Simulation summary

crystal, space group, case, functional, V/N [Å^3/atom], expt.
LiAg3O2, Ibam, -, GGA-PBEsol, 14, volume 14.10 Å³/atom (diffraction)
wurtzite SiGe, P63mc, -, SCAN, 21, -
NbBSi2, R3m, +1.5% isotropic strain within the (0001) plane, GGA-PBEsol, 14, -
HfNi5, F-43m, -, DFT-LDA, 12, -
GaAl4Sb5, Cm, -, MACE-MPA-0 (machine-learned potential), 30, -
zirconium germanate, I41/a, -, PET-MAD-S 1.6 (machine-learned potential), 10, volume 10.41 Å³/atom (diffraction)
RuGe, P63/mmc, relaxed from the NiAs structure type, GGA-PBE, 16, -
barium nickel fluoride, Cmc21, -0.75% axial strain in the [100] direction, PET-OMat-S (machine-learned potential), 15, "unstrained BaNiF4 (Cmc21): volume 14.59 Å³/atom (296 K, diffraction)"
cubic BaMoO3, -, +3% isotropic strain within the (110) plane, GGA-PBE, 14, -
2H-silicon carbide, -, at p = 5 GPa, optB88-vdW, 10, SiC (P63mc) at ambient pressure: volume 10.34 Å³/atom (diffraction)
ZrTa, Pm-3m, -, r2SCAN meta-GGA, 20, -
GeTiO4, P-421m, -0.8% isotropic strain within the (001) plane, rigid-ion Morse (force field), 10, -
NiW2, Fm-3m, -, SevenNet-l3i5 (machine-learned potential), 16, -
CdSnHg2Se4, Pmmm, -4.5% biaxial strain in the (001) plane, MACE-MPA-0 (machine-learned potential), 24, -
GaAl2Sb2As, P3m1, +1% isotropic strain within the (10-10) plane, PET-OMAD-S (machine-learned potential), 27, -
Se2S, C2, -3% isotropic strain within the (001) plane, r2SCAN+rVV10, 25, -
strontium subnitride, R-3m, -, GGA-PBEsol, 29, -
TaMoP2Cl2, P-6m2, -, PBE+D3(BJ), 17, -
Ti3Al5, Pmmm, +1% isotropic strain within the (010) plane, GGA-PBEsol, 16, -
Ru3Rh, P-6m2, -, PET-MAD-S 1.6 (machine-learned potential), 14, -
BaSrZr2O6, Pmm2, -, r2SCAN meta-GGA, 15, -
FeNbTe3, P21/m, non-spin-polarized, PBE+D3(BJ), 23, -
Y2Sc2GaN5, I4/mmm, -, PET-MAD-S 1.6 (machine-learned potential), 13, -
Li5AgO2S, P4/mmm, +1.5% uniaxial strain along [100], optB88-vdW, 14, -